In experiments on NaZnF3 (Pnma), the refractive index is 1.44 (powder, at 589 nm, grain immersion in white light). With DFT-r2SCAN, we obtain for orthorhombic sodium trifluorozincate [Pnma, orthorhombic] an optical dielectric constant of 2.19, a lattice contribution to the static dielectric constant of 6.92, an optical index n of 1.48, a double refraction of 0.002, a below-gap reflectance of 0.037 and an electronic part of the polarisability (α_el) of 3.92 Å³ per formula unit. Calculations on hexagonal Ba2Mg2CuP3 [P6_3/mmc, hexagonal] (T = 300 K) with DFT-r2SCAN yield a frequency ω at which the normalized cumulative κ_L reaches 50% of 67 cm-1 and a frequency ω at which the normalized cumulative κ_L reaches 90% of 206 cm-1.